DFT results

Tl2MgSnTe4 [I-42m], temperature: 300 by r2SCAN+rVV10 → κph ∥ c (300 K, BTE, r2SCAN) 0.57 W m-1 K-1
orthorhombic ZnSnN2 [Pna21], temperature: 300, grain: 20 by r2SCAN → κph ∥ c (300 K, BTE, r2SCAN) 46.73 W m-1 K-1
B2PN [I-42d], temperature: 300, grain: 20 by r2SCAN → κph ∥ c (300 K, BTE, r2SCAN) 165.48 W m-1 K-1
YAP (yttrium orthoaluminate), temperature: 300, grain: 20 by r2SCAN → κph ∥ c (300 K, BTE, r2SCAN) 11.76 W m-1 K-1 [expt.: thermal conductivity 11 W/(m K) (orthorhombic)]
Cs2LiAsO3 [P21/m], temperature: 300 by r2SCAN → κph ∥ c (300 K, BTE, r2SCAN) 0.76 W m-1 K-1
SnO2 [Pbca], temperature: 300 by r2SCAN → κph ∥ c (300 K, BTE, r2SCAN) 19.88 W m-1 K-1 [expt.: SnO2 (P42/mnm): thermal conductivity 98 W/(m K) (along c, 300 K)]
indium(III) arsenide [Pbam], temperature: 300, grain: 50 by r2SCAN+rVV10 → κph ∥ c (300 K, BTE, r2SCAN) 12.33 W m-1 K-1, fraction of lattice thermal conductivity κL retained in 50 nm grains at 300 K in r2SCAN with van der Waals interactions 34 % [expt.: InAs (F-43m): thermal conductivity 0.28 W/(cm K), or 28 W/(m K)]
Ga2AlN3 [P3m1], temperature: 300 by r2SCAN → κph ∥ c (300 K, BTE, r2SCAN) 54.18 W m-1 K-1, κL(isotopically pure)/κL(natural) − 1 (r2SCAN, 300 K) 18.1 %
RbGaSnTe4 [P4/nbm], temperature: 300 by r2SCAN+rVV10 → κph ∥ c (300 K, BTE, r2SCAN) 1.94 W m-1 K-1
Al2GeO5 [C2/c], temperature: 300 by r2SCAN → κph ∥ c (300 K, BTE, r2SCAN) 15.87 W m-1 K-1
beryllium silicate [I-42d], temperature: 300 by r2SCAN → κph ∥ c (300 K, BTE, r2SCAN) 84.28 W m-1 K-1
YAgMgTe3 [R3m], temperature: 300 by r2SCAN → κph ∥ c (300 K, BTE, r2SCAN) 0.97 W m-1 K-1
TlBi3Te2I6 [C2], temperature: 300 by r2SCAN+rVV10 → κph ∥ c (300 K, BTE, r2SCAN) 0.21 W m-1 K-1
AlOF [P-6m2], temperature: 300 by r2SCAN → κph ∥ c (300 K, BTE, r2SCAN) 74.79 W m-1 K-1
sulvanite-type copper vanadium selenide, temperature: 300 by r2SCAN → κph ∥ c (300 K, BTE, r2SCAN) 7.34 W m-1 K-1 [expt.: thermal conductivity 3.7 W/(m K) (polycrystal, 323 K)]
rhombohedral Lu6MoO12, temperature: 300 by r2SCAN → κph ∥ c (300 K, BTE, r2SCAN) 3.63 W m-1 K-1
ordered Ga0.5Al0.5N [P3m1], temperature: 300, grain: 20 by r2SCAN → κph ∥ c (300 K, BTE, r2SCAN) 135.55 W m-1 K-1
Al2SeS2 [P3m1], temperature: 300 by r2SCAN+rVV10 → κph ∥ c (300 K, BTE, r2SCAN) 2.19 W m-1 K-1
SnGe2O6 [P42/mnm], temperature: 300 by r2SCAN → κph ∥ c (300 K, BTE, r2SCAN) 27.86 W m-1 K-1
ordered Mg0.75Hg0.25Po [Pmn21], temperature: 300 by r2SCAN+rVV10 → κph ∥ c (300 K, BTE, r2SCAN) 0.67 W m-1 K-1
Li3Nb3MoRu4Ge4 [R3m], temperature: 300 by r2SCAN → κph ∥ c (300 K, BTE, r2SCAN) 14.63 W m-1 K-1, κL(isotopically pure)/κL(natural) − 1 (r2SCAN, 300 K) 10.6 %
Al4Si3N8 [R3m], temperature: 300, grain: 20 by r2SCAN → κph ∥ c (300 K, BTE, r2SCAN) 88.10 W m-1 K-1
barium nickelate [P63cm], temperature: 300 by r2SCAN → κph ∥ c (300 K, BTE, r2SCAN) 37.37 W m-1 K-1
ZnBe4Te5 [I-4m2], temperature: 300 by r2SCAN → κph ∥ c (300 K, BTE, r2SCAN) 14.13 W m-1 K-1, κL(isotopically pure)/κL(natural) − 1 (r2SCAN, 300 K) 20.4 %